DFT results

With HSEsol, we obtain for Al7 In1 N2 Sb6 (Pmm2) a theoretical bandgap energy of 0.00 eV.

Calculations on Co1 Ir1 O8 Sb2 (P$\bar{1}$) ((010)-plane biaxial strain: -0.75%) with PBEsol+DMFT yield a theoretical bandgap energy of 0.00 eV.

Calculations on ScTiNi$_2$ intermetallic (P4/mmm) with r²SCAN-L yield a theoretical bandgap energy of 0.00 eV.

Calculations on LuPt2Al (Fm-3m) with DFT-HSE06 yield a theoretical bandgap energy of 0.00 eV.

Calculations on MnFe$_2$Pt$_2$Ni$_5$ intermetallic (P4/mmm) (uniaxial [100] strain of -1%) with DFT-PBEsol yield a theoretical bandgap energy of 0.00 eV.

Calculations on C2H4P4 (Cc) (at 3 GPa) with HSE06+D3 yield a theoretical bandgap energy of 1.66 eV.

With DFT-HSE06, we obtain for vanadium molybdenum silicide (V$_3$Mo$_3$Si$_2$) (R32) a theoretical bandgap energy of 0.00 eV.

Calculations on Li1 Mo1 O1 P1 (Pmma) ((100)-plane biaxial strain: +2.4%) with vdW-DF2 yield a theoretical bandgap energy of 0.00 eV.

Calculations on Se2 Te4 W3 (P3m1) with rev-vdW-DF2 yield a theoretical bandgap energy of 0.47 eV.

Calculations on Zr$_8$W intermetallic (I4/mmm) ((001)-plane biaxial strain: +1%) with DFT-HSE06 yield a theoretical bandgap energy of 0.00 eV.

With M06-SX, we obtain for rock salt yttrium monoselenide (Fm$\bar{3}$m) (uniaxial [001] strain of +0.8%) a theoretical bandgap energy of 0.00 eV. In the lab, unstrained YSe (Fm-3m) shows a band gap of 0 eV (a metal, no gap).

With TASK, we obtain for SrCuBr4 (I4/mcm) a theoretical bandgap energy of 0.31 eV.

Calculations on Ge2 Pt3 Si1 Ti3 (Imm2) with optB88-vdW yield a theoretical bandgap energy of 0.91 eV.

Calculations on Al1 Ba4 Sn8 Tl1 Zn6 (I$\bar{4}$2m) with HSE03 yield a theoretical bandgap energy of 0.00 eV.

Calculations on Ru$_2$FeAl intermetallic (Fm$\bar{3}$m) with PBEsol+DMFT (remark: not the ground state) yield a theoretical bandgap energy of 0.00 eV.

With DFT-HSE06, we obtain for BaLa2O4 (Cmcm) (+1.5% uniaxial strain along [100]) a theoretical bandgap energy of 3.88 eV.

Calculations on InGa6P7 (R3m) with DFT-HSE06 yield a theoretical bandgap energy of 1.99 eV.

Calculations on mercury lead telluride (Hg$_3$PbTe$_4$) (P$\bar{4}$3m) with DFT-HSE06 yield a theoretical bandgap energy of 0.42 eV.

Calculations on phosphorus (P) (Immm) (at a pressure of 4 GPa) with HSE06+D3(BJ) yield a theoretical bandgap energy of 0.00 eV. When P (black phosphorus (orthorhombic), Cmce) at ambient pressure is measured, the band gap is 0.33 eV (4.4 K, scanning tunneling spectroscopy).

With DFT-HSE06, we obtain for Ti3HfC3 (Cmcm) a theoretical bandgap energy of 0.00 eV.

With PBE0, we obtain for As4 Cd1 Mg1 Si2 (Aem2) a theoretical bandgap energy of 0.82 eV.

Calculations on titanium monosilicide (TiSi) (Cmmm) (ε = +1.5% along [001], all other strain components zero) with DFT-HSE06 yield a theoretical bandgap energy of 0.00 eV. As measured, unstrained TiSi (Pnma) has a band gap of 0 eV (metallic, no gap).

With DFT-PBEsol, we obtain for Hf2Pt2Co2ZnGa (P-4m2) (+0.75% uniaxial strain along [110]) a theoretical bandgap energy of 0.00 eV.

Calculations on chlorine (Cl) (Cmce) (at a pressure of 3 GPa) with HSE06+D3 yield a theoretical bandgap energy of 4.19 eV.

With HSE06+D3(BJ), we obtain for titanium tin platinum telluride (Ti$_2$SnPtTe$_8$) (P2/m) a theoretical bandgap energy of 0.00 eV.

Calculations on Hf5Tl2N3 (R-3m) with vdW-DF2 yield a theoretical bandgap energy of 0.00 eV.

With DFT-HSE06, we obtain for Ra1 S1 Sr1 Te1 (P2$_1$/m) (ordered Pm structure with 50% unlike-atom pairs) a theoretical bandgap energy of 2.46 eV.

Calculations on W$_2$Ru$_3$Ni intermetallic (Cm) with HISS yield a theoretical bandgap energy of 0.00 eV.

Calculations on CrRuFeGa intermetallic (F$\bar{4}$3m) with TM yield a theoretical bandgap energy of 0.00 eV.

Calculations on ZrAgSn (P-62m) (on the lattice of ZrAgAl) with DFT-r2SCAN yield a theoretical bandgap energy of 0.00 eV.

With DFT-PBEsol, we obtain for cesium potassium manganese oxide (CsK$_2$MnO$_4$) (I$\bar{4}$2m) a theoretical bandgap energy of 1.27 eV.

With DFT-PBEsol, we obtain for MnCoPtAl intermetallic (F$\bar{4}$3m) ((110)-plane biaxial strain: +0.5%) a theoretical bandgap energy of 0.00 eV.